{"formula": "ZrVMoN3", "sg": "I4mm", "xc": "MACE-MPA-0 (machine-learned potential)", "formation enthalpy [eV per atom]": -0.99}
{"formula": "HfV2N", "sg": "P4/nmm, No. 129", "xc": "DFT (PBEsol)", "lowest zone-centre optic mode frequency (negative when imaginary) [1/cm]": 88.79}
{"formula": "ZrTiSe2Te2", "sg": "P-3m1, No. 164", "xc": "vdW-DF3-opt1", "calculated electronic band gap [eV]": 0.00}
{"formula": "SC16 GaAs", "sg": "Pa-3", "case": "+2% uniaxial strain along [110]", "xc": "rMS-RPBEl", "calculated electronic band gap [eV]": 0.00, "experiment": "unstrained GaAs (F-43m): band gap 1.42 eV (300 K, bulk)"}
{"formula": "L10 AuCu", "sg": "P4/mmm", "case": "-0.8% uniaxial strain along [110]", "xc": "WC", "atomic volume [Å³ per atom]": 14.5, "experiment": "unstrained AuCu (P4/mmm): volume 14.39 Å³/atom (diffraction)"}
{"formula": "CuCrTe2", "sg": "R-3m, No. 166", "case": "under 2 GPa", "xc": "TM", "net magnetization [Bohr magnetons per atom]": 0.75}
{"formula": "MgNa2SnS4", "sg": "I-4, No. 82", "case": "at the lattice parameters of MgNa2SnSe4", "xc": "DFT (r2SCAN)", "stiffness matrix element C13 [GPa]": 12.64, "stiffness matrix element C33 [GPa]": 16.65, "stiffness matrix element C44 [GPa]": 17.07, "Poisson's ratio (Voigt–Reuss–Hill average)": 0.216, "aggregate compressional wave velocity VP [km s⁻¹]": 3.724, "polycrystalline transverse sound velocity [km s⁻¹]": 2.242}
{"formula": "Pt5Au3", "sg": "R-3m, No. 166", "xc": "hybrid DFT (HSE06)", "remark": "doubtful", "D(E) averaged from about 0.2 eV below to about 0.2 eV above EF [states/eV per atom]": 0.535}
{"formula": "Nb3W3Mo2", "sg": "Cmm2, No. 35", "case": "uniaxial strain ε = +3% along [100]", "xc": "DFT (PBEsol)", "D(E) averaged from about 0.2 eV below to about 0.2 eV above EF [states/eV per atom]": 0.585, "strain energy Es [meV atom⁻¹]": 14.41, "uniaxial stress (tension positive) [GPa]": 9.358}
{"formula": "B2 PdAl", "sg": "Pm-3m, No. 221", "case": "uniaxial strain ε = -1% along [111]", "xc": "EAM (force field)", "atomic volume [Å³ per atom]": 16.0}
{"formula": "Y3N2", "sg": "R-3m", "xc": "hybrid DFT (HSE06)", "D(E) averaged from about 0.2 eV below to about 0.2 eV above EF [states/eV per atom]": 0.425}
{"formula": "YCu2Sn2", "sg": "P4/nmm", "xc": "DFT (PBEsol)", "lattice parameter a [Å]": 4.308, "lattice constant c [Å]": 10.65, "crystal density [g/cm³]": 7.619, "mean nearest-neighbour distance [Å]": 2.670}